Benchmark for KInP2O7 (P21/c)

Volume
- calculated, r²SCAN: 14.34 Å³/atom
- measured: 14.16 Å³/atom (293 K, diffraction)